DFT (LDA) predicts that a sheet of 1T-TiSe2 (P-3m1) (2 layers) has a cleaving energy of 0.33 J/m2.

DFT (PBEsol) predicts that a neutral Al vacancy (next to 3 Ag and 9 Al) in AgAl6 (C2/m) (28-atom cell, Al-rich) (remark: doubtful) has a formation energy of 0.65 eV.

MACE-MPA-0 (machine-learned potential) gives the point defect Vac_N⁰ in Ti2CN (Pmm2, #25) (32-atom cell, μi = μi(pure element)) a formation energy of 2.92 eV.

WC predicts that the (11-20) surface of CdSiN2 (R3m) (9.4 Å film) (remark: doubtful: it includes the strain energy of another functional's geometry) has a surface energy of 0.53 J/m2.

DFT (PBEsol) predicts that a (001)-oriented SnSc2O5 surface (Cmcm, #63) (d_slab = 15.7 Å) has a theoretical electronic band gap of 3.37 eV.

DFT (LDA) predicts that a (100)-oriented NiCo2Si6 surface (I4/mmm, #139) (d_slab = 7.6 Å) (remark: doubtful: it includes the strain energy of another functional's geometry) has a surface energy of 2.03 J/m2.

As measured, BiSeI (Pnma) has a formation enthalpy of -27.2 kcal/mol (vapour pressure measurement). DFT (LDA) gives BiSeI (Pnma, #62) an enthalpy of formation of -0.56 eV atom⁻¹.

MACE-MPA-0 (machine-learned potential) gives a (010)-oriented SnHfO4 surface (Cmmm, #65) (d_slab = 13.8 Å) a surface energy of 1.03 J/m2.

DFT (PBEsol) gives MgCdIn3AlO8 (R3m) a mixing enthalpy with respect to R-3m Mg2In3AlO8 and R-3m Cd2In3AlO8 of 8.757 meV per atom.

DFT (PBEsol) predicts that AlIn2PAs2 (Cm, #8) has an a-axis lattice constant of 7.180 Å, a b-axis lattice constant of 12.48 Å and a cell parameter along the c axis of 4.143 Å.

DFT (LDA) gives Ga substituting for Mg in MgO (P42/mnm) (1 in 16) a substitution energy E_sub of 3.03 eV.

DFT (PBEsol) predicts that AlSc3O6 (R3, #146) has an enthalpy of formation of -3.44 eV atom⁻¹.

DFT (PBE) gives Co2MoVSi2 (P-4m2, #115) a ρ_calc of 6.468 g/cm^3, a mean distance to the closest neighbouring atom of 2.370 Å, an average distance between V and its 4 nearest neighbours of 2.362 Å and an average distance between Mo and its 4 nearest neighbours of 2.386 Å.

DFT (PBEsol) gives a neutral Si vacancy (site 2 of 4) in HfTiSi4 (Amm2) (30-atom cell, from the pure elements) a formation energy of 1.03 eV.

Experiment gives C (monolayer graphene, P63/mmc) a work function of 4.52 eV (monolayer, scanning Kelvin probe force microscopy). DFT (PBE) gives a freestanding sheet of graphite (C) (P63/mmc, #194) (1L) an electron work function of 4.26 eV.

DFT (PBEsol) gives the (100) surface of FeB-type TiSi (Pnma) (9.7 Å film) a mean distance to the closest neighbouring atom of 2.442 Å, a separation of the film's two opposite outermost atomic planes of 8.068 Å and a shortest nearest-neighbor distance of 2.368 Å.

LAK predicts that a freestanding sheet of ordered Sn0.5Ge0.5Se1.25S0.75 (remark: doubtful) has a VBM depth below vacuum of 6.36 eV.

Experiment gives In0.5Al0.5N (alloy, wurtzite, P63mc) an optical gap of 2.56 eV (film, sputtered on sapphire, degenerate n-type 10^20-10^21 cm-3, Burstein-Moss shifted). hybrid DFT (HSE06) gives a (110)-oriented ordered In0.5Al0.5N surface (I-42d, #122) (d_slab = 9.9 Å) a theoretical lowest direct bandgap of 2.443 eV.

As measured, undoped TiSrO3 (cubic perovskite, Pm-3m) has a band gap of 3.3 eV (indirect, approximate). DFT (PBEsol) gives the point defect In_Ti in cubic perovskite TiSrO3 (x_In = 14.3%) a theoretical width of the largest electronic gap close to EF of 2.306 eV and a theoretical ε(lowest unoccupied) − ε(highest occupied) of 0.000 eV.

MS2 predicts that a (100)-oriented Bi2Se3 surface (Pnma, #62) (d_slab = 11.7 Å) has a VBM depth below vacuum of 5.39 eV.

DFT (LDA) predicts that Ge2Bi3SbTe8 (Pm, #6) has a harmonic mean of the directional hole effective masses of 0.076 m0.

DFT (PBEsol) gives a (100)-oriented CuZrSiAs surface (P4/nmm, #129) (d_slab = 5.5 Å) an electron work function of 4.62 eV.

HSEsol predicts that Ti substituting for Sc in MgScSe2I (I-4m2) (1 in 5) (remark: doubtful) has a theoretical width of the largest electronic gap close to EF of 2.037 eV.

DFT (PBE) gives the point defect Vac_Se⁰ (site 1 of 3) in a sheet of As2Se3 (30-atom supercell) (remark: doubtful) a VBM depth below vacuum of 5.31 eV.

SevenNet-l3i5 (machine-learned potential) gives a (110)-oriented γ-AlTi surface (d_slab = 10.0 Å) a surface energy of 1.52 J/m2.

BLYP gives a (001)-oriented rock-salt BiSc surface (d_slab = 14.9 Å) an electron work function of 3.63 eV.

rev-vdW-DF2 predicts that ordered Sn0.5Ge0.5Se0.25Te0.75 (Pm, #6) has a theoretical ε(lowest unoccupied) − ε(highest occupied) of 0.189 eV.

HSE03 gives a freestanding sheet of CrPS4 (C2/m, #12) (1L) a magnetic moment of 0.50 μB/atom.

DFT (r2SCAN) predicts that ordered TiSi0.5Ge0.5 (C2/m, #12) has a DOS near EF (about ±0.2 eV) of 0.517 states/eV per atom and an average vF of 3.598 10⁵ m/s.

hybrid DFT (HSE06) gives a freestanding sheet of Sb2S3 (R-3m, #166) (1L) an EA of 4.94 eV.

r2SCAN+D4 predicts that GdLi (Pm-3m) (remark: doubtful) has a DOS near EF (about ±0.2 eV) of 0.842 states/eV per atom and a spin polarization ratio near the Fermi energy of 6.31 %.

PBE+rVV10L predicts that the point defect Vac_Sn⁰ (next to 2 Ge, 1 Si and 1 Sn) in SnGeSi (Pm, #6) (24-atom cell, μi = μi(pure element)) (remark: doubtful: it includes the strain energy of another functional's geometry) has a formation energy of 2.25 eV.